{"compound": "cadmium zinc telluride CdZnTe₂", "space_group": "C2", "system": "Sb_{Te} defect (next to 2 Cd and 2 Zn), 16.7% Sb", "method": "DFT (PBEsol)", "calculated largest eigenvalue gap in the neighborhood of the Fermi level [eV]": 0.634, "calculated energy gap between occupied and unoccupied states [eV]": 0.000}
{"compound": "pyrite-type SiN₂", "system": "(0 0 1) surface plane, 4.4 Å film", "method": "DFT (r2SCAN)", "fraction of incident light absorbed by the unsupported film at 589 nm [%]": 0.000, "fraction of incident light absorbed by the unsupported film at 193 nm [%]": 4.774}
{"compound": "Ag7Al", "space_group": "P-1", "system": "neutral Ag vacancy (site 3 of 4), 24-atom cell, Ag-rich", "method": "DFT (PBEsol)", "E_form [eV]": 0.93}
{"compound": "CaLaCo₄ intermetallic", "space_group": "F4̄3m", "system": "neutral Vac_{La} defect, 24-atom cell", "method": "DFT (r2SCAN)", "density of electronic states g(E) within roughly 0.4 eV on either side of the Fermi level [states/eV per atom]": 0.770, "spin polarization P close to the Fermi level [%]": -60.77, "net magnetic moment of the simulation cell (spin only) [Bohr magnetons]": 21.21, "maximum site-projected spin moment [Bohr magnetons]": 1.812}
{"compound": "NbCo intermetallic", "space_group": "Pnma", "system": "(0 0 1) surface plane, 10.0 Å film", "method": "hybrid DFT (HSE06)", "work function [eV]": 4.00}
{"compound": "cubic perovskite BaNbO3", "space_group": "Pm-3m", "method": "DFT (PBEsol)", "reflectivity R(λ = 589 nm) [%]": 4.134, "n at 589 nm": 0.711, "extinction coefficient at 589 nm": 0.198, "n at 193 nm": 1.772, "extinction coefficient at 193 nm": 0.464}
{"compound": "MnVP2O8F2", "space_group": "P-1", "system": "neutral Mn-on-P antisite, 28-atom cell", "method": "HISS", "calculated largest eigenvalue gap in the neighborhood of the Fermi level [eV]": 2.882, "calculated energy gap between occupied and unoccupied states [eV]": 2.882, "net magnetic moment of the simulation cell (spin only) [Bohr magnetons]": 10, "maximum site-projected spin moment [Bohr magnetons]": 3.516}
{"compound": "Ir₂In₃ intermetallic", "system": "slab cut parallel to the (0001) plane, about 11 Å thick, with Cd for the outermost In", "method": "DFT (PBEsol)", "density of electronic states g(E) within roughly 0.2 eV on either side of the Fermi level [states/eV per atom]": 0.453}
{"compound": "strontium yttrium fluoride SrY₂F₈", "space_group": "C2", "system": "(0 0 1) surface plane, 5.1 Å film", "method": "HSE12", "IP [eV]": 10.18}
{"compound": "trigonal Na₃InCl₆", "system": "Br_{Cl} defect, 1 in 24", "method": "DFT (r2SCAN)", "substitution energy E_sub [eV]": 0.41}
{"compound": "Y2CuAs2", "space_group": "P63/mmc", "system": "(11-20) surface, 8.1 Å film", "method": "hybrid DFT (HSE06)", "work function [eV]": 3.62}
{"compound": "Ta₃Mo intermetallic", "space_group": "Pmma", "system": "(1 0 0) surface plane, 9.2 Å film", "method": "DFT (PBEsol)", "work function [eV]": 4.78}
{"compound": "Ir₃Ni intermetallic", "system": "slab cut parallel to the (100) plane, about 8 Å thick, with Be for the outermost Ir", "method": "hybrid DFT (HSE06)", "calculated band gap [eV]": 0.00}
{"compound": "gadolinium vanadium oxide GdVO₄", "system": "slab cut parallel to the (100) plane, about 7 Å thick", "method": "HISS", "net magnetic moment μ [Bohr magnetons per atom]": 1.17}
{"compound": "magnesium nickel oxide Mg₂NiO₃", "space_group": "P3̄m1", "system": "(112̄0) surface plane, 4.5 Å film", "method": "PBEsol+SOC", "maximum site-projected spin moment [Bohr magnetons]": 1.172, "largest orbital moment magnitude on any atom [Bohr magnetons]": 0.164}
{"compound": "V₄Ni₅ intermetallic", "space_group": "I4/mmm", "method": "PET-OMat-S (machine-learned potential)", "formation energy [eV/atom]": -0.15}
{"compound": "Ruddlesden-Popper Ba2ZrO4", "space_group": "I4/mmm", "system": "Zn substituting for Zr, 1 in 5", "method": "DFT (r2SCAN)", "net magnetic moment of the simulation cell (spin only) [Bohr magnetons]": 2, "maximum site-projected spin moment [Bohr magnetons]": 0.409}
{"compound": "Ag₂In₂Sn intermetallic", "space_group": "P4/mbm", "system": "(1 0 1) surface plane, 6.1 Å film", "method": "r2SCAN+SOC", "remark": "doubtful", "density of electronic states g(E) within roughly 0.2 eV on either side of the Fermi level [states/eV per atom]": 0.342}
{"compound": "SrAg4", "space_group": "I4/mmm", "method": "MS1", "density of electronic states g(E) within roughly 0.4 eV on either side of the Fermi level [states/eV per atom]": 0.345}
{"compound": "La2Au6Al", "space_group": "P-3m1", "system": "(11-20) surface, 6.3 Å film", "method": "HSE12", "remark": "doubtful: it includes the strain energy of another functional's geometry", "γ_surf [J m-2]": 0.90}
{"compound": "tin germanide SnGe₃", "space_group": "R3m", "method": "hybrid DFT (HSE06)", "density of electronic states g(E) within roughly 0.4 eV on either side of the Fermi level [states/eV per atom]": 0.041}
{"compound": "titanium cobalt phosphide TiCoP", "space_group": "Pnma", "system": "(0 0 1) surface plane, 6.8 Å film", "method": "HISS", "work function [eV]": 3.60}
{"compound": "Ti6Ga2N", "space_group": "P4/mmm", "system": "Si substituting for Ga, 1 in 8", "method": "DFT (LDA)", "density of electronic states g(E) within roughly 0.4 eV on either side of the Fermi level [states/eV per atom]": 1.056}
{"compound": "Hf₃Zr₂C₂N₃", "space_group": "I4mm", "system": "neutral Vac_{C} defect (next to 5 Hf and 1 Zr), 50-atom cell", "method": "DFT (r2SCAN)", "density of electronic states g(E) within roughly 0.4 eV on either side of the Fermi level [states/eV per atom]": 0.252}
{"compound": "CoAuSn₄ intermetallic", "system": "slab cut parallel to the (101̄0) plane, about 8 Å thick ({211} on the underlying cubic axes)", "method": "HSE12s", "calculated band gap [eV]": 0.00}
{"compound": "calcium magnesium manganese selenide CaMg₂MnSe₄", "space_group": "Fmmm", "system": "neutral Vac_{Mn} defect, 32-atom cell", "method": "MS0", "net magnetic moment of the simulation cell (spin only) [Bohr magnetons]": 3, "maximum site-projected spin moment [Bohr magnetons]": 4.442}
{"compound": "Cu₂Bi₂O₂SSe", "space_group": "P4mm", "method": "HISS", "calculated band gap [eV]": 1.65, "experiment": "BiCuOS0.5Se0.5 (alloy, P4/nmm): band gap 0.89 eV (infrared diffuse reflectance)"}
{"compound": "Ti₄C₃O", "space_group": "Pm3̄m", "method": "DFT (PBEsol)", "formation energy [eV/atom]": -1.41}
{"compound": "cesium nickel chloride Cs₂NiCl₅", "space_group": "I4mm", "system": "(1 0 0) surface plane, 18.0 Å film", "method": "vdW-DF2", "maximum site-projected spin moment [Bohr magnetons]": 0.662}
{"compound": "VAgGa intermetallic", "space_group": "P4/nmm", "system": "Ta_{V} defect, 1 in 8", "method": "DFT (r2SCAN)", "a [Å]": 3.150, "c lattice constant [Å]": 9.321, "mean dopant–neighbour distance over the 9 closest atoms [Å]": 2.675, "relative change in volume per atom [%]": 1.798}
{"compound": "Fe₄Pt₃Ni intermetallic", "space_group": "P4/mmm", "method": "hybrid DFT (HSE06)", "net magnetic moment μ [Bohr magnetons per atom]": 1.84}
{"compound": "cesium rubidium rhodium oxide Cs₂Rb₂RhO₄", "space_group": "Cm", "method": "DFT (LDA)", "remark": "doubtful: the run may have ended in a false, metastable or unconverged electronic or spin state", "maximum site-projected spin moment [Bohr magnetons]": 0.033}